r2SCAN meta-GGA run on RhSbSe in P213, no. 198, at 10 GPa (remark: without LO-TO splitting) finished: top zone-centre optical mode = 272 cm⁻¹
PET-OMAD-S (machine-learned potential) run on CuSrO2 in Cmcm, no. 63, -2% biaxial strain in the (010) plane (remark: without LO-TO splitting) finished: top zone-centre optical mode = 603 cm⁻¹ [observed: unstrained CuSrO2 (Cmcm): highest zone-centre phonon 580 cm⁻¹ (single crystal, polarized far-infrared reflectivity fit)]